InAuTe2 (P-6m2, hexagonal), P = 0.5 GPa | LDA | density of states within about 0.4 eV of the Fermi energy 0.482 states/eV per atom
LaCuOS (P4/nmm), +1.5% biaxial strain in the (110) plane | r2SCAN | directionally averaged hole effective mass (harmonic mean) 0.953 m_0
ZrPbGeSiO8 (P2) | PBEsol | mean distance between the zirconium site and the 6 closest atoms 2.065 Å
Cu3Au-type InLa3 | MACE-MPA-0 (machine-learned potential) | mean atomic volume 32.7 Å3/atom [measured: volume = 32.88 Å³/atom (diffraction)]